compound & symmetry & system & method & remark & result & observed \\
\hline
FeSiP3O11 & R-3c & - & r2SCAN+U & - & density 2.99 g/cm³; energy above the convex hull of competing phases -8 meV per atom & - \\
Cu$_{2}$MnTiO$_{6}$ & P-3m1, #164 & - & r2SCAN+U & the magnetic order is undecided & largest local moment 3.50 μ_B; magnetization 0.17 T; abs(P(E$_{F}$)) 56 %; energy by which FM order is favored over the best competing order 0.0 meV per magnetic atom & - \\
Be4SiN4 & P63mc & - & r2SCAN meta-GGA & - & G-modulus 172 GPa; Young's modulus E 412 GPa & - \\
LaCoB$_{4}$ & Pbam, #55 & (011) face & r2SCAN meta-GGA & - & specific surface energy 1.66 J m-2 & - \\
GdSc$_{3}$O$_{6}$ & P2$_{1}$/m, #11 & - & r2SCAN meta-GGA & - & magnetic moment per atom 0.00 μB/atom & - \\
P$_{2}$S$_{5}$ & Fdd2, #43 & - & r2SCAN+rVV10 & - & magnetic moment per atom 0.00 μB/atom & - \\
SrLaYHfO$_{6}$ & P2$_{1}$, #4 & (001) face & r2SCAN meta-GGA & - & specific surface energy 1.19 J m-2 & - \\
Ba$_{2}$La$_{2}$NiAs$_{4}$ & Pmmn, #59 & - & r2SCAN meta-GGA & - & density 5.53 g/cm³; energy above the convex hull of competing phases 88 meV per atom; cohesive energy per atom 4.44 eV/atom; N(E$_{F}$) 0.41 per eV per atom & - \\
Mg$_{3}$P$_{2}$ & P-3m1, #164 & - & r2SCAN+rVV10 & - & cell volume per atom 19.3 Å³ per atom & Mg3P2 (Pn-3m): volume 20.75 Å³/atom (diffraction) \\
NaAgFe$_{2}$S$_{4}$ & Pc, #7 & - & HSE06 hybrid DFT & - & largest local moment 3.72 μ_B; magnetization 0.00 T; energy by which FM order is favored over the best competing order -361 meV per magnetic atom & - \\
VGa & P4/mmm, #123 & non-spin-polarized & r2SCAN meta-GGA & - & ΔH$_{f}$ -0.26 eV/atom & - \\
Sc$_{2}$Co$_{3}$Si$_{5}$ & C2/c, #15 & - & r2SCAN meta-GGA & the magnetic order is undecided & magnetic moment per atom 0.00 μB/atom & - \\
CuCoCr$_{2}$Te$_{6}$ & R3m, #160 & - & r2SCAN+rVV10 & - & cell volume per atom 24.0 Å³ per atom & - \\
Fe$_{2}$Pd$_{3}$CuAl$_{6}$ & P-3m1, #164 & (11-20) face & r2SCAN meta-GGA & - & workfunction 4.78 eV & - \\
Be$_{2}$Co(BO$_{3}$)$_{2}$ & R-3, #148 & - & r2SCAN+U+rVV10 & the magnetic order is undecided & largest local moment 2.65 μ_B; magnetization 0.35 T; energy by which FM order is favored over the best competing order 0.0 meV per magnetic atom & - \\
NbPTe$_{3}$Se & P-1, #2 & - & r2SCAN+rVV10 & - & ΔH$_{f}$ -0.38 eV/atom & - \\
Fe$_{18}$Al$_{20}$Si & P2/m, #10 & - & r2SCAN meta-GGA & - & cell volume per atom 13.1 Å³ per atom & - \\
V$_{7}$MnGa$_{4}$N$_{4}$ & P6$_{3}$mc, #186 & - & r2SCAN meta-GGA & - & magnetic moment per atom 0.16 μB/atom & - \\
ZrO(CO$_{3}$) & Pnma, #62 & - & r2SCAN+rVV10 & - & cell volume per atom 12.7 Å³ per atom & - \\
Rb$_{3}$RhO$_{2}$ & P4$_{1}$2$_{1}$2, #92 & double counting: following, kelvin: 1200 & PBEsol+DMFT at 1200 K & - & minimum of the magnetic-ion character at the VBM and at the CBM (DMFT, 0 if gapless or if the gap is set by a wide band) 58 % & - \\
Bi$_{2}$GeSe$_{5}$ & Pnma, #62 & - & r2SCAN meta-GGA & - & calculated bandgap 0.78 eV & - \\
Cr$_{4}$B & Pmmm, #47 & - & r2SCAN meta-GGA & - & density 6.50 g/cm³; energy above the convex hull of competing phases 58 meV per atom; cohesive energy per atom 4.14 eV/atom; N(E$_{F}$) 0.24 per eV per atom & Cr4B (Fddd): density 6.24 g/cm³ (X-ray) \\
Ca5Ru2N6 & C2/c & - & r2SCAN meta-GGA & - & density 4.10 g/cm³; energy above the convex hull of competing phases 70 meV per atom; cohesive energy per atom 4.70 eV/atom; N(E$_{F}$) 0.37 per eV per atom & - \\
Rh$_{4}$SbTe$_{3}$ & P-6m2, #187 & - & r2SCAN meta-GGA & - & cell volume per atom 19.8 Å³ per atom & - \\